Compound & Symmetry & Case & measured & Theory & Remark & V/N [A^3/atom] \\
\hline
rhombohedral GeSb$_2$S$_4$ & R$\bar{3}$m, No. 166 & - & - & LDA & - & 22 \\
cubic rubidium selenide & - & - & volume = 42.97 Å³/atom (diffraction) & mBEEF & - & 44 \\
trigonal Zn$_2$CdS$_2$Te & P3m1, No. 156 & - & - & PET-OMat-S (machine-learned potential) & - & 25 \\
monoclinic In$_2$Na$_2$OSe$_3$ & C2, No. 5 & - & - & HSE06 & - & 26 \\
B4N2AsP & Pm & at 1.5 GPa & - & r2SCAN & - & 9 \\
hexagonal RhScMg & P$\bar{6}$2m, No. 189 & - & - & MACE-MPA-0 (machine-learned potential) & - & 18 \\
tetragonal Al$_3$Cr & I4/mmm, No. 139 & - & - & r²SCAN+rVV10 & not the ground state & 14 \\
normal spinel magnesium orthostannate & Fd$\bar{3}$m, No. 227 & - & - & rigid-ion Morse (force field) & - & 12 \\
cubic PtMoTi$_2$ & Fm$\bar{3}$m, No. 225 & - & - & r2SCAN & - & 15 \\
tetragonal Al$_2$Cu$_4$TiSc & P4/mmm, No. 123 & - & - & optB88-vdW & - & 14 \\
trigonal ordered Zn$_{0.5}$Hg$_{0.5}$Te & P3m1, No. 156 & - & - & PBEsol & - & 31 \\
Ge₅SSeTe₃ & R3m, rhombohedral & - & - & MACE-MPA-0 (machine-learned potential) & doubtful: it relaxed to a cell whose proportions differ from the given one's by over 8% & 33 \\